- tetragonal CaNi<sub>2</sub>Si<sub>3</sub> (calcium nickel silicide) (P4mm): DFT-r2SCAN volume 14.8 Å³ per atom
- monoclinic FeSbOF<sub>6</sub> (Cc), transition: Néel: r2SCAN+U fit to orders, mean field mean-field Néel temperature by the fit to orders 24 K
- ZrNiP (P63/mmc): DFT-r2SCAN net magnetic moment 0.00 μB per atom
- Cs3FeO4 (Pba2): r2SCAN+U (remark: the magnetic order is undecided) net magnetic moment 0.38 μB per atom
- Li2UN2 (P-3m1): DFT-r2SCAN volume 11.7 Å³ per atom
- tetragonal Na<sub>2</sub>V<sub>2</sub>OSe<sub>2</sub> (I4/mmm): r2SCAN+rVV10 volume 17.4 Å³ per atom
- tetragonal SmRu<sub>2</sub>SiP (I4mm): DFT-PBE bulk modulus 154 GPa
- BaGa2O4 (Cccm): DFT-r2SCAN formation energy -2.32 eV per atom
- rhombohedral Ba<sub>2</sub>Cd(BO<sub>3</sub>)<sub>2</sub> (R-3m): DFT-r2SCAN computed band gap 3.94 eV
- rhombohedral Ca-Ni compound CaNi<sub>3</sub> (R-3m): DFT-PBEsol volume 13.9 Å³ per atom
- Ac2O3 (P-3m1): r2SCAN+rVV10 volume 18.1 Å³ per atom [experiment: volume 18.16 Å³/atom (diffraction)]
- KZrAsS (R3m): DFT-HSE06 computed band gap 0.89 eV
- TiTaMoB7 (R-3m): DFT-r2SCAN density 7.67 g/cm³, energy above competing phases 45 meV/atom, cohesive energy 6.83 eV/atom, states at Fermi level 0.25 per eV per atom
- orthorhombic LaBiS<sub>3</sub> (lanthanum bismuth sulfide) (Pnma): r2SCAN, on the structure from HSE06+D3 electronic permittivity in r2SCAN 9.68
- rhombohedral CrSn<sub>2</sub>TaO<sub>6</sub> (chromium tin tantalum oxide) (R3): DFT-r2SCAN computed band gap 2.21 eV
- K5Nd2Te3 (R-3m): DFT-r2SCAN (remark: 4f moments left out) net magnetic moment 0.00 μB per atom
- LaFeSbO6 (P1): DFT-r2SCAN computed least direct gap 0.59 eV
- rhombohedral V-Ir compound V<sub>8</sub>Ir (R-3), no spin: DFT-r2SCAN bulk modulus 220 GPa
- orthorhombic CN<sub>2</sub>S<sub>2</sub>Cl<sub>2</sub> (Pbca): rev-vdW-DF2 net magnetic moment 0.00 μB per atom
- rhombohedral La<sub>2</sub>Te<sub>3</sub> (lanthanum telluride) (R-3m): DFT-PBE net magnetic moment 0.00 μB per atom
- orthorhombic HgAu<sub>2</sub>(CN)<sub>4</sub> (C222): r2SCAN+rVV10 volume 17.3 Å³ per atom
- tetragonal V-Al compound V<sub>3</sub>Al (I4/m): DFT-r2SCAN net magnetic moment 0.00 μB per atom
- hexagonal KNaNi<sub>2</sub>H<sub>6</sub> (potassium sodium nickel hydride) (P6<sub>3</sub>/mmc): DFT-r2SCAN formation energy -0.18 eV per atom
- cubic Cu<sub>3</sub>Re<sub>4</sub>O<sub>12</sub> (copper rhenium oxide) (Im-3): DFT-r2SCAN net magnetic moment 0.00 μB per atom
- BaSn(BO3)2 (R-3): DFT-r2SCAN density 4.80 g/cm³, energy above competing phases -22 meV/atom, cohesive energy 6.08 eV/atom
- orthorhombic BaCuCrTe<sub>3</sub> (barium copper chromium telluride) (Cmcm): DFT-r2SCAN formation energy -0.87 eV per atom
- tetragonal Rb<sub>2</sub>MnCl<sub>2</sub>F<sub>4</sub> (I4/mmm): r2SCAN+U volume 20.0 Å³ per atom
- tetragonal FeBr<sub>2</sub> (iron bromide) (I-42d): r2SCAN+U+rVV10 net magnetic moment 0.00 μB per atom [experiment: FeBr2 (P-3m1): saturation moment per atom 1.416 μB (in a saturating field, 4.2 K, magnetization above the metamagnetic transition at 3.15 T)]
- tetragonal Cs<sub>2</sub>CuMnF<sub>6</sub> (cesium copper manganese fluoride) (P4<sub>2</sub>/mnm): r2SCAN+U density 5.20 g/cm³, energy above competing phases 19 meV/atom
- orthorhombic TmAlF<sub>6</sub> (thulium aluminum fluoride) (Imma): DFT-PBE density 3.38 g/cm³, energy above competing phases 7 meV/atom
- tetragonal Sr<sub>2</sub>EuSnS<sub>4</sub> (strontium europium tin sulfide) (P4/mmm): DFT-r2SCAN net magnetic moment 0.00 μB per atom
- scacchite (MnCl<sub>2</sub>) (R-3m), u: 4.5, double counting: following, kelvin: 600: PBEsol+DMFT at 600 K with U = 4.5 eV magnetic ions' share of the states at the poorer edge of the gap by DMFT, taken as 0 if there is no gap or a wide band sets it 58 %